Computed values

When SrCaW2O8 in I-4 is calculated with r²SCAN, the formation enthalpy is -2.87 eV atom⁻¹.
When Ba4CeMn3O12 in R-3m is calculated with r2SCAN+U, the frequency of the highest optical mode at q = 0 neglecting LO–TO splitting is 767 cm-1, the IR intensity ratio I_max/ΣI is 30 %, the integrated intensity of the strongest infrared band is 6603 km/mol per formula unit, the total IR intensity per unit volume is 79.10 km/mol per Å³ and the position of the strongest IR band is 553 cm-1.
We ran r²SCAN on a (112)-oriented surface of Ti2P in Pnma and found that its electron work function is 3.66 eV.
We ran r²SCAN on the (011) surface of La3Al2 in Immm and found that its surface energy is 0.86 J/m2.
When RbVO3 in Pbcm is calculated with HSE, the calculated minimum direct band gap is 4.72 eV and the calculated E_gap with SO coupling is 4.69 eV. Experimentally, RbVO3 (Pbcm) has a band gap of 3.1 eV (powder, 295 K, diffuse reflectance).
We ran r2SCAN+rVV10 on In4S3 in Pnnm and found that its lattice thermal conductivity along the a axis at room temperature from the Boltzmann transport equation with r2SCAN is 0.66 W/m·K, its lattice thermal conductivity along the b axis at room temperature (BTE, r2SCAN) is 0.54 W/m·K, its c-axis lattice thermal conductivity at room temperature from the Boltzmann transport equation with r2SCAN is 1.23 W/m·K, its phonon MFP at 50% of cumulative κ_L at room temperature from the Boltzmann transport equation with r2SCAN is 14.7 nm, its κ_L (avg., isotopically pure, 300 K, r2SCAN-BTE) is 0.81 W/m·K and its relative weight of four-phonon processes in the scattering of heat-conducting phonons at room temperature (r2SCAN Boltzmann transport) is 18.0 %.
We ran r²SCAN on BiNi2InO6 in R3 and found that its bulk modulus B_0 is 164 GPa.
When SrAs2O6 in P-31m is calculated with r2SCAN, averaged at 300 K, over all directions, the mean hole effective mass m_h* is 6.54 m0.
We ran an index that was given by hand on La4IrO7 in C2/m (gap: HSE06) (remark: with an index that was given by hand) and found that its two-pitch best-focus delta of the mask is 11.3 nm, its thickness giving an optical density (OD) of 3 at a wavelength of 193 nm is 93 nm, its dense-line contrast of the mask is 100 %, its 193 nm refractive index (RI) of the film is 3.65 and its extinction coefficient κ of the film at a wavelength of 193 nm is 1.05.
We ran r²SCAN on a (40-1)-oriented surface of Fe5Pd7 in C2/m and found that its surface energy is 1.65 J/m2.
When CaLaGa3OS6 in P21 is calculated with r2SCAN+rVV10, the formation enthalpy is -1.69 eV atom⁻¹.
We ran DD-r2SCANH with spin-orbit coupling on Mg4Te3Se in Pmm2 and found that its DD-r2SCANH minimum direct gap minus fundamental gap is 0.00 eV.
When a (111)-oriented surface of BiO2 in C2/c is calculated with r²SCAN, the surface energy is 0.90 J/m2.
We ran r²SCAN on a (10-12)-oriented surface of Ti4GeN3 in P63/mmc and found that its electron work function is 3.31 eV.
We ran r²SCAN on a (103)-oriented surface of SrSmFeO4 in I4mm and found that its surface energy is 1.23 J/m2.
We ran Boltzmann equation in the hybrid HSE06 on MgNi2F6 in P42/mnm (temperature: 300, grain: 20) (remark: without scattering by spins) and found that its average lattice thermal conductivity at room temperature from the Boltzmann transport equation (HSE06) is 12.86 W/m·K, its lattice thermal conductivity along the least conductive direction at room temperature (BTE, HSE06) is 11.48 W/m·K, its κ_ph anisotropy ratio (max/min, 300 K, HSE06-BTE) is 1.36 and its average lattice thermal conductivity at room temperature for a grain size of 20 nm (HSE06) is 5.88 W/m·K.